formula; space group; system; theory; V/N [Å³/atom]; measured
rock-salt tin telluride; Fm-3m, no. 225; -; r2SCAN meta-GGA; 32.2; volume 31.55 Å³/atom (diffraction)
rock-salt sodium bromide; Fm-3m, no. 225; -1.5% biaxial strain in the (110) plane; DFT (PBEsol); 25.6; unstrained NaBr (Fm-3m): volume 26.64 Å³/atom (diffraction)